Crystal	Symmetry	System	Functional	Volume [Å^3/atom]	experiment
GeSi₂N₄	#74	biaxially strained by +1.6% in the (001) plane	PBEsol	9.0	-
beta-Sn₃N₄	-	-	LDA	15.9	-
Si₂CGe	#156	biaxially strained by +1.6% in the (112̄0) plane	GFN1-xTB (tight binding)	16.9	-
β-quartz SiO₂	-	P = 2.5 GPa	non-SCC DFTB (tight binding)	12.8	SiO2 (P6222) at ambient pressure: volume = 13.23 Å³/atom (diffraction)